Computed values

* aluminum vanadium telluride (AlVTe₄) (P6̄m2): LDA (remark: doubtful: it includes the strain energy of another functional's geometry) heat of formation -0.18 eV/atom
* Ba2CoTaO6 (P4/mmm): revPBE (remark: doubtful: it includes the strain energy of another functional's geometry) heat of formation -2.30 eV/atom
* cobalt nickel cadmium nitride (Co₃Ni₃Cd₂N₂) (P4mm): r2SCAN (remark: doubtful: it includes the strain energy of another functional's geometry) ΔE relative to the Pmmm configuration -9.100 meV/atom
* Cd2SSe (P-4m2), +1.5% biaxial strain in the (001) plane: PET-OMat-S (machine-learned potential) atomic volume 28.2 Å3/atom
* ordered Ta₀.₅Nb₀.₅ (P4/nmm): r2SCAN heat of formation 0.00 eV/atom
* In5GaN5Sb (P3m1): PBEsol heat of formation 0.01 eV/atom
* stishovite (SiO2) (P42/mnm), -1.2% uniaxial strain along [110]: PBE static k value 11.1 [experimental value: unstrained SiO2 (amorphous, fused quartz): static permittivity 3.9 (at 1 MHz)]
* PtSn₄ intermetallic (Ccce), +1.5% isotropic strain within the (001) plane: PBEsol theoretical bandgap energy 0.00 eV [experimental value: unstrained PtSn4 (orthorhombic PtSn4 type, Ccce): band gap 0 eV (metallic, no gap)]
* GaAl3N4 (Cc): SCAN (remark: doubtful: it includes the strain energy of another functional's geometry) heat of formation -1.44 eV/atom
* ordered BiBr₁.₅I₁.₅, 2D form, +2.4% in-plane uniaxial strain perpendicular to the shortest lattice vector: PET-OMat-S (machine-learned potential) E(ε) − E(0) 1.058 meV/atom, uniaxial stress (tension positive) 0.221 N/m
* InGa3Se4 (Cm), +2.25% uniaxial strain along [100]: PBE+D3(BJ) distance from In to its farthest first-shell neighbor 2.634 Å, average Poisson strain -0.253 %
* Ge₂Ga₂O₅ (P3̄m1), under 1.5 GPa: HSE06@PBE theoretical bandgap energy 1.42 eV
* cubic perovskite barium titanium oxide: HSE06 theoretical bandgap energy 3.19 eV [experimental value: band gap 3.41 eV (thermal gap from high-temperature equilibrium conductivity (above 600 C), conductivity minimum vs PO2)]
* hafnium tantalum carbide (HfTaC₂) (P4/mmm): r2SCAN mean density of states in a window of roughly ±0.2 eV centred on E_F 0.251 states/eV per atom, average Fermi velocity 8.515 10⁵ m/s
* TmHg (Pm-3m): PBE (remark: doubtful: the average over energy may be far from the value at the Fermi level itself, and can even change the other way) mean density of states in a window of roughly ±0.2 eV centred on E_F 4.092 states/eV per atom, average Fermi velocity 0.999 10⁵ m/s, spin polarisation in the vicinity of the Fermi level -86.47 %
* 4H-SiC (P63mc), at 9 GPa: PBE static k value 10.3 [experimental value: SiC (4H, P63mc) at ambient pressure: static permittivity 10 (300 K)]
* VSn3S8 (P2/m): PBEsol mean density of states in a window of roughly ±0.4 eV centred on E_F 0.332 states/eV per atom, spin polarisation in the vicinity of the Fermi level 45.27 %, largest atomic spin magnetic moment 0.712 μB
* chromium tin oxide (Cr₃SnO₈) (C2/m), under 6 GPa: PBEsol distance from Sn to its farthest first-shell neighbor 2.044 Å, dilatation ΔV/V -2.469 %
* Li₃Al₂ intermetallic (R3̄m), +1% isotropic strain within the (0001) plane: PBEsol theoretical bandgap energy 0.00 eV
* GaBNAs (Pmn2₁), fixed GaBNP cell: r2SCAN theoretical smallest valence-to-conduction band gap at the same k-point 1.239 eV
* thortveitite-type Mg2As2O7 (C2/m), +1.6% uniaxial strain along [100]: PBEsol average electronic part of the relative permittivity 3.247, orientationally averaged refractive index in the long-wavelength limit 1.802
* Cd₃ZnS₂Se₂ (P3m1): Stillinger-Weber (force field) atomic volume 25.0 Å3/atom
* lead(II) selenide, 2D form, +1% in-plane biaxial strain: PBEsol (remark: without LO-TO splitting) highest phonon wavenumber at q = 0 (without LO–TO splitting) 176 cm^-1
* CsKAgSbCl₆ (F4̄3m): r2SCAN+rVV10 CBM effective mass 0.36 m_0
* PbCO₄ (I4₁md): PBE+D3(BJ) heat of formation -0.81 eV/atom
* indium scandium aluminum antimonide (InSc₄AlSb₆) (Cm): PET-OMAD-S (machine-learned potential) (remark: without LO-TO splitting) highest phonon wavenumber at q = 0 (without LO–TO splitting) 283 cm^-1
* PtPdTe2Se2 (Pm), at 0.5 GPa: r2SCAN theoretical bandgap energy 0.00 eV
* copper magnesium cadmium phosphide (Cu₃Mg₂CdP₄) (P4̄2m): RPBE atomic volume 19.5 Å3/atom
* Mo₃Se₄Te₂ (P3̄m1): PBE (remark: doubtful: it includes the strain energy of another functional's geometry) heat of formation -0.29 eV/atom
* baddeleyite-type hafnium dioxide, +5.4% [001]/[010] shear strain: PET-OMAD-S (machine-learned potential) E(ε) − E(0) 10.25 meV/atom, shear component of the stress tensor 5.283 GPa
* NbSe2Br2 (C2/m): PBE+D3(BJ) direction-averaged hole mass m_h (harmonic mean) 1.671 m_0
* Li3AsO4 (Pmn21), +1.5% biaxial strain in the (001) plane: PET-OMAD-S (machine-learned potential) E(ε) − E(0) 2.022 meV/atom, mean in-plane normal stress in the tension-positive convention 1.981 GPa